Computed values

When tetragonal Pt4NiCd (space group #123) is calculated with PBEsol, the electronic density of states near the Fermi level (within about 0.2 eV) is 0.925 states/eV per atom, the Voigt–Reuss–Hill shear modulus is 78.57 GPa, the VRH Young's modulus is 211.8 GPa, the C11 is 357.1 GPa, the C12 is 146.1 GPa and the C13 is 195.7 GPa.
When zinc-blende CdS (space group F-43m) (+1% uniaxial strain along [110]) is calculated with HSE06, the m_e* is 0.17 mₑ. Measurements on unstrained CdS (wurtzite, P63mc) find an electron mass of 0.205 m_e (single crystal, exciton magneto-absorption).
When bixbyite yttrium sesquioxide is calculated with HSE06, the theoretical direct band gap is 5.688 eV. In experiments on it, the band gap is 5.6 eV (approximate value).
We ran PBEsol on orthorhombic Ge2N2O (space group #36) (+1% uniaxial deformation along [010]) and found that its length of lattice vector a is 9.322 Å, its lattice constant b is 5.841 Å, its c-axis length is 5.123 Å, its crystallographic density D_x is 4.507 g cm⁻³, its average nearest-neighbour interatomic distance is 1.790 Å and its smallest first-neighbour distance of germanium is 1.766 Å. When Ge2N2O (Cmc21) is measured, a = 9.312, b = 5.755, c = 5.105 Å (time-of-flight neutron diffraction, on the paper's own axes).
We ran r2SCAN+D3(BJ) on zinc-blende cadmium(II) selenide (space group #216) and found that its theoretical band gap is 1.06 eV. As measured, CdSe (F-43m) has a band gap of 1.7 eV (sphalerite, 300 K, direct).
When cubic ZrAu3S4 (space group #215) is calculated with PET-OMat-S (machine-learned potential), the speed of sound (longitudinal, polycrystalline) is 2.976 km s⁻¹, the transverse elastic wave velocity in the polycrystal is 1.637 km s⁻¹ and the Debye temperature derived from elastic moduli is 180.8 K.
When orthorhombic MgCd3O4 (space group #65) (ordered variant in Imma) is calculated with HSE06, the ΔH_f is -1.42 eV atom⁻¹.
We ran r2SCAN+D3(BJ) on trigonal NbSn2SSe5 (space group #156) and found that its volume per atom is 24.2 A^3/atom.
When hexagonal Zn4GaAlO7 (space group #194) is calculated with LDA (remark: doubtful: it includes the strain energy of another functional's geometry), the ΔH_f is -2.25 eV atom⁻¹.
We ran AM05 on tetragonal Sn3SeTe2 (space group #139) (P = 2 GPa) and found that its theoretical band gap is 0.00 eV.
We ran MS2 on hexagonal MnCN2 (manganese(II) carbodiimide) (space group #194) (fixed CoCN2 cell) and found that its total magnetic moment per atom is 0.26 μB per atom.
When SrRuO3 (space group Imma) (-2% biaxial strain in the (010) plane) is calculated with PBEsol, the theoretical band gap is 0.00 eV. When unstrained SrRuO3 (phase not stated) is measured, the band gap is 0 eV (metallic, no gap).
We ran LDA on delafossite AgAlO2 (space group R-3m) (remark: doubtful: it includes the strain energy of another functional's geometry) and found that its ΔH_f is -2.25 eV atom⁻¹.
When rhombohedral KNdSe2 (space group #166) is calculated with PBEsol, the crystallographic density D_x is 4.733 g cm⁻³, the average nearest-neighbour interatomic distance is 3.024 Å, the length of lattice vector a is 4.292 Å, the c-axis length is 22.52 Å and the average distance from the Nd site to its 6 nearest neighbors is 2.931 Å. Experimentally, it has a = 4.313 Å (single crystal, 300 K, single-crystal X-ray diffraction).
We ran r2SCAN on L12 Fe3Ge (+2% uniaxial deformation along [001]) and found that its total magnetic moment per atom is 1.97 μB per atom. Experimentally, unstrained Fe3Ge (cubic L1_2 (ε1), Pm-3m) has a saturation moment per atom of 1.65 μB (0 K).
We ran HISS on Mn2PtAl3 (space group Pmmm) (spins parallel) and found that its theoretical band gap is 0.00 eV.
When orthorhombic CrRuP (space group #62) (+2.4% (001) biaxial strain) is calculated with PBEsol, the largest local magnetic moment (spin contribution) is 2.506 Bohr magnetons, the E(ε) − E(0) is 15.77 meV atom⁻¹ and the mean in-plane normal stress in the tension-positive convention is 8.133 GPa.
When ZrW2TiC4 (space group C2/m) (+2.4% biaxial strain in the (001) plane) is calculated with PET-OMAD-S (machine-learned potential), the E(ε) − E(0) is 21.32 meV atom⁻¹ and the mean in-plane normal stress in the tension-positive convention is 12.86 GPa.
When tetragonal ZrCo2SiGe (space group #107) is calculated with LDA, the electronic density of states near the Fermi level (within about 0.4 eV) is 0.670 states/eV per atom.
When monoclinic SrCaBi4O8 (space group #8) is calculated with r2SCAN+D3(BJ), the length of lattice vector a is 19.11 Å, the lattice constant b is 4.292 Å, the c-axis length is 5.944 Å, the crystallographic density D_x is 7.457 g cm⁻³, the average nearest-neighbour interatomic distance is 2.120 Å and the conventional unit-cell parameter β is 94.14 degrees.
We ran PBEsol on monoclinic Zn8AlGa (space group #12) (-1.5% (001) biaxial strain) (remark: doubtful) and found that its E(ε) − E(0) is 2.791 meV atom⁻¹.
We ran r2SCAN on rhombohedral Ag3CuSe2 (space group #155) and found that its length of lattice vector a is 7.271 Å, its c-axis length is 8.343 Å, its crystallographic density D_x is 7.109 g cm⁻³, its average nearest-neighbour interatomic distance is 2.511 Å and its minimum Ag–neighbor distance d_min is 2.722 Å. Measurements on Ag1.5Cu0.5Se (alloy, fcc, Fm-3m) find a density of 7.9 g/cm³ (573 K, X-ray diffraction).
When BaSr3Pd (space group I4mm) is calculated with WC (remark: without LO-TO splitting), the highest Γ-point phonon frequency is 145 cm^-1.
When TiSn3S2Se4Te2 (space group P3m1) is calculated with r2SCAN+rVV10, the electronic density of states near the Fermi level (within about 0.4 eV) is 0.374 states/eV per atom.